Calculated properties

Q: What does HSE give for the (010) CuAuBa2 surface [No. 38] (9.1 Å film) (remark: doubtful)?
A: The density of states N(E) averaged over approximately EF ± 0.2 eV is 0.706 states/eV per atom.

Task: estimate the rVV10 result for Ta substituting for Zr in ZrBr2I2 [P-1] (1 in 6).
Answer: theoretical largest eigenvalue gap in the neighborhood of the Fermi level 1.249 eV and theoretical gap between the highest occupied and lowest unoccupied levels 0.221 eV

Q: What does optB88-vdW give for indium at the niobium position in Au2Nb [No. 191] (1 in 9) (remark: doubtful: it includes the strain energy of another functional's geometry)?
A: The ΔE_sub is 1.14 eV.

Q: What does r²SCAN+SOC give for a neutral aluminum vacancy defect in AlBa2 [No. 139] (27-atom cell, Al-rich) (remark: doubtful)?
A: The defect formation energy is 0.43 eV.

Q: What does AM05 give for silicon at the aluminum position (3-fold site) in Al3Rh [No. 194] (1 in 24) (remark: doubtful: it includes the strain energy of another functional's geometry)?
A: The ΔE_sub is 0.54 eV.

Task: estimate the HISS result for the (001) Mo6W5V surface [No. 71] (19.9 Å film) (remark: doubtful).
Answer: density of states N(E) averaged over approximately EF ± 0.2 eV 0.427 states/eV per atom

Q: What does r²SCAN give for the (001) surface of Ti4MoC4 [I4/m] (8.6 Å film)?
A: The mean distance to the closest neighbouring atom is 2.074 angstrom, the distance between the top and bottom atomic planes of the slab is 6.637 angstrom and the minimum distance between any two atoms is 2.045 angstrom.

Task: estimate the HSE06+D3 result for Ga3AlIn2Se6 [No. 8].
Answer: mean interatomic distance between gallium and its 4 nearest neighbouring atoms 2.486 angstrom and mean interatomic distance between aluminum and its 4 nearest neighbouring atoms 2.482 angstrom

Task: estimate the vdW-DF-cx result for Ni4IrCa2Sb3 [No. 21].
Answer: density of states N(E) averaged over approximately EF ± 0.4 eV 0.856 states/eV per atom

Q: What does HSE give for indium at the zinc position (site 1 of 2) in GaZn2Ag [No. 160] (5.56% In)?
A: The density of states N(E) averaged over approximately EF ± 0.4 eV is 0.252 states/eV per atom.

Task: estimate the GGA-PBEsol result for a neutral iridium vacancy defect (next to 4 Cu and 8 Ir) in CuIr3 [No. 12] (36-atom cell).
Answer: density of states N(E) averaged over approximately EF ± 0.4 eV 0.982 states/eV per atom

Task: estimate the HSE result for wurtzite-derived magnesium germanium nitride.
Answer: theoretical largest eigenvalue gap in the neighborhood of the Fermi level 4.166 eV and theoretical gap between the highest occupied and lowest unoccupied levels 4.166 eV
Experimentally, MgGeN2 (Pna21) has a band gap of 4.28 eV (film, optical transmittance).

Task: estimate the r²SCAN+SOC result for a neutral Zr-on-Ru antisite in Zr2RuZn3 [R-3m] (24-atom cell).
Answer: density of states N(E) averaged over approximately EF ± 0.4 eV 0.800 states/eV per atom

Q: What does GGA-PBEsol give for the (0001) Cu3Pt surface [No. 194] (4.2 Å film)?
A: The theoretical band gap is 0.00 eV.
In experiments on bulk Cu3Pt (disordered fcc (A1), Fm-3m), the band gap is 0 eV (metallic, no gap).

Q: What does r²SCAN give for the (110) RbPS3 surface [No. 71] (10.7 Å film)?
A: The VBM depth below vacuum is 5.41 eV.

Task: estimate the GGA-PBEsol result for YSc4N5 [I4/m].
Answer: mean atomic volume 11.8 Å³/atom